First-principles data

DFT-r2SCAN run on PdNiSi2 (space group Pmn21), (010) face, 10.7 Å slab finished: density of states N(E) averaged over approximately EF ± 0.2 eV = 0.298 states/eV per atom
r²SCAN+rVV10 run on β-trisilicon tetranitride (space group P63/m) finished: theoretical maximum bandgap in the neighbourhood of the Fermi energy = 4.938 eV, theoretical energy of the lowest unoccupied state relative to the highest occupied state = 4.938 eV; vs experiment: Si3N4 (amorphous): band gap 5.0 eV (stoichiometric)
vdW-DF-cx run on NbWS4 (space group R3m) finished: density of states N(E) averaged over approximately EF ± 0.4 eV = 0.358 states/eV per atom
DFT-PBEsol run on WSeTe, isolated sheet, +1.2% in-plane biaxial strain finished: lattice parameter a = 3.423 Å, thickness excluding van der Waals radii = 3.460 Å
optB88-vdW run on titanium(IV) oxide (TiO2) (space group Pnma), (001) face, 18.0 Å slab finished: electron affinity χ = 3.9 eV; vs experiment: TiO2 (phase not stated): electron affinity 4 eV
PET-OMat-S (machine-learned potential) run on MnP-type ZrTe (space group Pnma), (001) surface, 3.5 Å film finished: surface energy = 0.9 J/m2
PBE+D3(BJ) run on germanium monophosphide (GeP) (space group C2/m), Al on the Ge site (Al(Ge)) (site 3 of 3), 1 of 18 replaced finished: lattice parameter a = 14.45 Å, b = 3.669 Å, unit-cell parameter c = 9.045 Å, average distance from the dopant site to its 4 nearest neighbors = 2.400 Å, atomic volume change ΔΩ/Ω0 = 0.141 %
DFT (LDA) run on antifluorite dimagnesium stannide, (110) face, 7.1 Å slab (remark: doubtful: it includes the strain energy of another functional's geometry) finished: surface energy = 0.8 J/m2
rSCAN run on CaLaAlO4 (space group I4mm), Ge on the Al site (Ge(Al)), 1 of 5 replaced (remark: doubtful) finished: total spin magnetic moment of the cell = 0.110 μ_B, highest spin magnetic moment among all atomic sites = 0.013 μ_B
DFT (LDA) run on costibite CoSbS (space group Pmn21) (remark: doubtful) finished: density of states N(E) averaged over approximately EF ± 0.2 eV = 0.192 states/eV per atom
SCAN run on Bi4O4TeSe (space group Cmmm) (remark: doubtful: the gap is so narrow that the bands may be inverted) finished: mh* (harmonic average over directions) = 0.415 m_0
PET-OMat-S+D3(BJ) (machine-learned potential) run on Cd3SSeTe (space group P3m1) finished: formation enthalpy = -0.5 eV per atom
MACE-MPA-0 (machine-learned potential) run on GeBi2Te4 (space group R-3m), Ga on the Ge site (Ga(Ge)), 1 of 4 replaced (remark: doubtful: it includes the strain energy of another functional's geometry) finished: substitution energy E_sub = -0.3 eV
DFT-PBE run on NbNiAl2 (space group I-4m2), (100) face, 5.7 Å slab finished: density of states N(E) averaged over approximately EF ± 0.2 eV = 0.756 states/eV per atom
DFT-r2SCAN run on B2AsSb (space group P-4m2) finished: theoretical band gap = 1.0 eV
HSE06@PBE run on beta-GaSe (space group P63/mmc), sheet, 2 layers finished: ionization potential (IP) = 5.9 eV; vs experiment: GaSe (P-6m2): ionisation energy 5.4 eV (ultraviolet photoemission in ultrahigh vacuum)
DFT-r2SCAN run on Ir2Al9 (space group P21/c), (001) face, 4.4 Å slab finished: WF = 4.5 eV
DFT-PBE run on RbKCl2 (space group P4/mmm), (110) surface, 6.3 Å film finished: theoretical minimum direct band gap = 5.015 eV
PBEsol0 run on ordered InBr0.25Cl0.25I0.5 (space group Cm) finished: theoretical band gap = 1.8 eV
PW91 run on ordered Hf0.5Zr0.5 (space group P-6m2), (11-20) face, 4.8 Å slab finished: WF = 3.3 eV
HSE06@PBE run on InGaS3 (space group Cc), (010) surface, 13.3 Å film finished: theoretical band gap = 2.6 eV; vs experiment: bulk InGaS3 (P61): band gap 2.73 eV (imaging spectroscopic ellipsometry)
SevenNet-0 (machine-learned potential) run on CsRbGeF6 (space group F-43m) finished: incompressibility = 15 GPa
rev-vdW-DF2 run on ordered PtS0.5Se1.5 (space group Pm), isolated sheet, 2 layers thick (remark: doubtful) finished: electron affinity χ = 4.7 eV
DFT-PBE run on ordered YTa0.5Nb0.5O4 (space group C2) finished: formation enthalpy = -3.2 eV per atom